First-principles data

compound & space group & theory & remark & calculated energy band gap [eV] & expt. \\
\hline
WSeS & Pnnm & HSE06 & - & 1.53 & WSeS (P3m1): optical gap = 1.84 eV (film, 1 layer, photoluminescence band centre) \\
Ag2AlO2 & R-3m & r2SCAN & - & 0.00 & - \\
Ti2GeSi3 & C2221 & r2SCAN & - & 0.00 & - \\
Bi2Ti3O9 & P3c1 & r2SCANh & - & 3.63 & - \\
Mn3Al5N8 & P3m1 & r2SCAN & - & 0.00 & - \\
Tl2S & P63/mmc & HSE06+D3 & - & 0.00 & Tl2S (R-3): band gap = 1.0 eV (approximate) \\
GeRuTe & Pmn21 & optB86b-vdW & - & 0.32 & - \\
Li18ZnNi3Mn4(CO3)8F18 & P-1 & r2SCAN & - & 2.16 & - \\
NdOF & Pnma & HSE06 & 4f levels left out & 6.53 & - \\
Cs4ZnBeSn2Te8 & P42/nnm & HSE06 & - & 1.21 & - \\
InGeSiP & Cc & DD-RSH-CAM with spin-orbit coupling & - & 1.24 & - \\
KAl3SnP4 & R3m & r2SCAN+rVV10 & - & 1.20 & - \\
rocksalt RaS & - & HSE06 & - & 3.34 & - \\
Rb2Te2 & Pbam & r2SCAN+rVV10 & - & 0.50 & - \\
CaDyLuTa2WN6 & C2221 & HSE06 & 4f levels left out & 0.76 & - \\
KH & P63/mmc & r2SCAN & - & 3.91 & - \\
BaAs2O6 & P-31m & HSE06 & - & 5.58 & - \\
Ti3MoC4 & R-3m & r2SCAN & - & 0.00 & - \\
ordered InTe0.5S2.5 & Pnma & r2SCAN+rVV10 & - & 0.71 & - \\
Cd5P2I4 & C222 & DD-RSH-CAM with spin-orbit coupling & - & 2.54 & - \\
Lu4C3 & I-43d & G0W0 with spin-orbit coupling & - & 1.11 & - \\
Mg3CdZn4Si6As12S2 & R3 & r2SCANh & - & 2.21 & - \\
Al4Si4C7 & R-3m & HSE06 & - & 1.62 & - \\
HgTiMoO6 & Pbcn & r2SCANh & - & 2.94 & - \\